We ran a hybrid's calculation of manganese's light (HSE06 ΔSCF on r2SCAN+U's structure, scaled to measurement) on MgCdHfO4 (space group P4122) and found that its Mn²⁺ emission energy is 1.7 eV.
We ran a hybrid's calculation of manganese's light (HSE06 ΔSCF on r2SCAN+U's structure, scaled to measurement) on CaSiF6 (calcium fluorosilicate) (space group P4_2/mcm) and found that its Mn²⁺ emission energy is 2.52 eV.
We ran a hybrid's calculation of manganese's light (HSE06 ΔSCF on r2SCAN+U's structure, scaled to measurement) on SrZnF4 (space group I41/a) (ion: Mn2+, site: Sr) and found that its Mn²⁺ emission energy is 2.52 eV.
We ran a hybrid's calculation of manganese's light (HSE06 ΔSCF on r2SCAN+U's structure, scaled to measurement) on LuZn(PO4)(SO4) (space group I-4m2) and found that its Mn²⁺ emission energy is 2.56 eV.